Calculated properties

LAK run on ilmenite-type CoTiO3 finished: volume per atom = 11 Å³/atom; vs lab value: volume 10.31 Å³/atom (diffraction)
revTPSS run on UO2 in Fm-3m finished: volume per atom = 13 Å³/atom; vs lab value: volume 13.63 Å³/atom (diffraction)
optB88-vdW run on Ni2TiIn in Fm-3m finished: site-resolved spin magnetic moment of Ni = 0.00 Bohr magnetons, site-resolved spin magnetic moment of Ti = 0.00 Bohr magnetons
r²SCAN+D4 run on Pd2ZrGa in Fm-3m finished: E_form = -0.7 eV atom⁻¹